Computed values

* Sn3PtS6Se2 in Cm, at 3 GPa: PET-MAD-S 1.6+D3(BJ) (machine-learned potential) mean atomic volume 21 Å³/atom
* niobium tungsten sulfide (NbW3S8) in Pm: r2SCAN+D3(BJ) mean atomic volume 19 Å³/atom
* Y-Ti-Co-Ni compound YTiCoNi in Pmc21: SevenNet-0 (machine-learned potential) mean atomic volume 17 Å³/atom
* Ga2NP in P3m1: DFT-PBEsol mean atomic volume 16 Å³/atom
* CsCl-type AlRu, -3% uniaxial strain along [111]: DFT-PBE mean atomic volume 13 Å³/atom [lab value: unstrained AlRu (Pm-3m): volume 13.39 Å³/atom (diffraction)]
* rhodium manganese sulfide (RhMnS4) in P21/c: DFT-PBEsol mean atomic volume 14 Å³/atom
* RbSnClI2 in P4/mmm, at 4 GPa: PET-OMAD-S (machine-learned potential) mean atomic volume 35 Å³/atom
* Co3Pd in C2/m, spins ferromagnetic: DFT-PBEsol mean atomic volume 12 Å³/atom
* 24R-silicon carbide, -1.5% biaxial strain in the (0001) plane: Tersoff (force field) mean atomic volume 10 Å³/atom [lab value: unstrained SiC (24-layer polytype, R3m): volume 10.37 Å³/atom (diffraction)]
* ordered InGa0.5Al0.5Se3 in R3: DFT-PBE mean atomic volume 24 Å³/atom
* Hf-Ta compound Hf2Ta in P-3m1: DFT-PBE mean atomic volume 21 Å³/atom
* ordered KTa0.5Nb0.5O3 in P4/mmm, +1% biaxial strain in the (001) plane: DFT-PBEsol mean atomic volume 13 Å³/atom
* RuCo5 in P2/m, +1% uniaxial strain along [010]: DFT-PBE mean atomic volume 12 Å³/atom
* lutetium gallium scandium oxide (Lu2GaScO6) in P-6m2: DFT (LDA) mean atomic volume 12 Å³/atom
* HfNbCr2Mo4 in P4/mmm, -1% uniaxial strain along [001]: PET-OMat-S (machine-learned potential) mean atomic volume 15 Å³/atom
* ZB indium(III) arsenide, +2% biaxial strain in the (110) plane: AM05 mean atomic volume 30 Å³/atom [lab value: unstrained InAs (F-43m): volume 27.79 Å³/atom (diffraction)]
* potassium sodium gallium chloride (K2NaGaCl6) in Fm-3m: DFT-PBEsol (remark: doubtful) mean atomic volume 25 Å³/atom
* GeSi5 in Imm2: Tersoff (force field) mean atomic volume 20 Å³/atom
* CdZnTe2 in P-4m2: rev-vdW-DF2 mean atomic volume 33 Å³/atom
* Zr2SiGe in Pmn21: DFT (LDA) mean atomic volume 17 Å³/atom
* ordered PbZr0.5Ti0.5O3 in P4/mmm: DFT-PBEsol mean atomic volume 13 Å³/atom
* ordered GeS0.8Se0.2 in Immm: DFT-PBE mean atomic volume 21 Å³/atom
* NiRuAl2 in P4/mmm: DFT (LDA) mean atomic volume 12 Å³/atom
* potassium sodium vanadium fluoride (KNaVF6) in F-43m, +2% biaxial strain in the (001) plane: DFT-PBEsol mean atomic volume 16 Å³/atom
* hcp copper: GFN1-xTB (tight binding) mean atomic volume 14 Å³/atom [lab value: Cu (Fm-3m): volume 11.50 Å³/atom (diffraction)]
* molybdenum phosphide in P-6m2: PBE+rVV10L mean atomic volume 14 Å³/atom [lab value: volume 14.35 Å³/atom (diffraction)]
* lead hafnium hydride (PbHfH6) in C2/m: DFT-PBEsol mean atomic volume 8 Å³/atom
* AlB7N8 in Imm2, at 8 GPa: GFN1-xTB (tight binding) mean atomic volume 8 Å³/atom
* indium silver tin oxide (InAgSn2O6) in I-42m: DFT-PBE mean atomic volume 13 Å³/atom
* ordered In1.5Al0.5O3 in R3: DFT-PBE mean atomic volume 12 Å³/atom
* CsCu2Br3 in Cmcm, +1% uniaxial strain along [010]: DFT-r2SCAN mean atomic volume 30 Å³/atom [lab value: unstrained CsCu2Br3 (Cmcm): volume 29.52 Å³/atom (diffraction)]
* quartz (silicon dioxide) in P3221: SevenNet-0 (machine-learned potential) mean atomic volume 13 Å³/atom [lab value: volume 12.58 Å³/atom (diffraction)]